First-principles data

Compound	Symmetry	System	Method	Volume [A^3/atom]	observed
CCOC	I4/mmm	-	r2SCAN+rVV10	15.7	volume = 15.99 Å³/atom (diffraction)
Ni3 Pd2 Sb3 Sr1	Cmcm	-	DFT (r2SCAN)	19.2	-
Ru3As2P4	Pnnm	-	DFT (r2SCAN)	15.3	-
H1 Mg2 Pd1	I4/mcm	-	DFT (PBE)	14.7	-
Hf2MoHg	Fm-3m	no spin	DFT (r2SCAN)	19.4	-
B3 Co1 W4	I4/mcm	-	DFT (r2SCAN)	11.0	-
Sr2NBr	R-3m	-	r2SCAN+rVV10	24.1	volume = 24.37 Å³/atom (diffraction)
Mn5 Na6 Te8	C2	-	DFT (r2SCAN)	30.6	-
ScHfTi	P63/mmc	-	DFT (PBEsol)	20.0	-
NaNiSn	P21/c	-	DFT (r2SCAN)	21.9	-
Bi3 Br4 Ce1 O4	Pmm2	-	r2SCAN+rVV10	21.0	-
Ni1 S2 Zr1	C2/m	-	r2SCAN+rVV10	16.9	-
As1 S6 Sb3	P-1	-	r2SCAN+rVV10	25.5	-
N2 O2 S3	P2_1	-	r2SCAN+rVV10	17.0	-
Li2NiCu2Zn	C2/m	-	DFT (r2SCAN)	13.4	-
Cd1 Pb1 Se2	Pnma	-	r2SCAN+rVV10	27.1	-
Au6In2Ga	P-62m	-	DFT (r2SCAN)	18.4	-
B8 Fe3 Nb7	P6/mmm	-	DFT (PBE)	11.0	volume = 11.01 Å³/atom (295 K, diffraction)
FeOCl-type titanium(III) oxide chloride	-	-	hybrid DFT (HSE06)	19.2	volume = 17.14 Å³/atom (diffraction)
I6 Pb2 Pt1	P-1	-	r2SCAN+rVV10	38.5	-
F6 Fe1 K1 Pd1	P4/nmm	-	r2SCAN+U	15.2	-
Al8C3N4	R-3m	-	DFT (PBE)	11.2	volume = 10.93 Å³/atom (diffraction)
Ni1 Pd2 Th3	Cmcm	-	DFT (r2SCAN)	23.6	-
LiCoAsO4	Imma	-	r2SCAN+U	9.9	-
Ag1 Cs1	F-43m	-	DFT (PBE)	79.6	-
ScRh3B	Pmm2	-	DFT (r2SCAN)	13.8	ScRh3B (Pm-3m): volume = 13.56 Å³/atom (diffraction)
Ba1 Ga1 Ge5	Cm	-	DFT (r2SCAN)	25.1	-
caesium tellurite	P321	-	r2SCAN+rVV10	25.6	-
Ac2 Cd1 Te4	Fd-3m	-	r2SCAN+rVV10	41.8	-
Al2 C3 Zr2	R-3m	-	DFT (r2SCAN)	12.2	-
HfSe2	P-3m1	-	DFT (PBE)	29.0	-
ReCoOs	Ama2	-	DFT (r2SCAN)	13.1	-